## matlockite-type SrFCl in P4/nmm, no. 129
vdW-DF2 results
volume: 21.3 Å³/atom
experimental value: volume = 19.74 Å³/atom (diffraction)

## Ti2PbSnO6 in R-3, no. 148
rSCAN results
volume: 15.5 Å³/atom

## Cd4NSbBr2 in I-4m2, no. 119
PBE+D3 results
volume: 24.3 Å³/atom

## WMoGeSi3 in P4mm, no. 99, +3.6% equibiaxial strain in (001)
DFT-LDA results
volume: 14.4 Å³/atom

## Zn6WO8 in Fm-3m, no. 225
r²SCAN results
volume: 10.8 Å³/atom

## ordered PdGe0.25Si0.75 in Pm, no. 6, -2% equibiaxial strain in (010)
SevenNet-l3i5 (machine-learned potential) results
volume: 15.4 Å³/atom

## ordered Cd0.5Zn0.5O in R3m, no. 160, +0.5% equibiaxial strain in (0001)
PET-OMat-S (machine-learned potential) results
volume: 14.7 Å³/atom

## HfVN2 in P4/mmm, no. 123, [100] axis strained uniaxially by -1.2%
GGA-PBE results
remark: not the ground state
volume: 10.5 Å³/atom

## InGaO3 in Cm, +1.6% uniaxial strain along [001]
GGA-PBEsol results
volume: 12.0 Å³/atom
experimental value: unstrained InGaO3 (P63/mmc): volume = 11.42 Å³/atom (diffraction)

## Sr2Cu3O5 in Immm, -2% biaxial strain in the (100) plane
GGA-PBEsol results
volume: 12.0 Å³/atom

## orthorhombic BaTiO3, -1.2% equibiaxial strain in (001)
rigid-ion Morse (force field) results
remark: doubtful
volume: 12.6 Å³/atom
experimental value: unstrained BaTiO3 (Amm2): volume = 12.87 Å³/atom (diffraction)

## VCrSe2 in C2/m, +1% biaxial strain in the (001) plane
SevenNet-l3i5 (machine-learned potential) results
remark: doubtful
volume: 18.4 Å³/atom

## Li2Ag4O3 in P-3m1, no. 164
GGA-PBEsol results
volume: 12.5 Å³/atom

## ellisite (Tl3AsS3) in R3m, no. 160
r²SCAN results
volume: 27.6 Å³/atom
experimental value: volume = 26.41 Å³/atom (diffraction)

## KYOS in Pmm2, no. 25
GGA-PBEsol results
volume: 26.2 Å³/atom

## NbRu2Al in P4/mmm, no. 123, [100] axis strained uniaxially by -1.2%
MACE-MPA-0 (machine-learned potential) results
volume: 14.9 Å³/atom
experimental value: unstrained NbRu2Al (Fm-3m): volume = 14.43 Å³/atom (diffraction)

## InGaSb2 in P3m1
MACE-MPA-0 (machine-learned potential) results
volume: 32.9 Å³/atom

## zinc-blende GaSb in F-43m
rev-vdW-DF2 results
volume: 30.2 Å³/atom

## ordered In0.5Ga0.5N in P3m1, no. 156, at p = 6 GPa
PET-OMAD-S (machine-learned potential) results
volume: 12.9 Å³/atom

## Pb2ZrSnO6 in P4mm
SevenNet-l3i5 (machine-learned potential) results
volume: 14.7 Å³/atom

## Sc2InGaAl2N6 in C2, no. 5, at p = 16 GPa
MACE-MPA-0 (machine-learned potential) results
volume: 9.8 Å³/atom

## alpha-B in R-3m, +0.75% uniaxial strain along [1-100]
GGA-PBEsol results
volume: 7.2 Å³/atom
experimental value: unstrained B (R-3m): volume = 7.32 Å³/atom (diffraction)

## ordered W0.5Mo0.5N in Cc, no. 9, -2% equibiaxial strain in (001)
r²SCAN results
volume: 9.9 Å³/atom

## AuAg3In in R3m, no. 160, +0.75% equibiaxial strain in (0001)
r²SCAN results
volume: 18.7 Å³/atom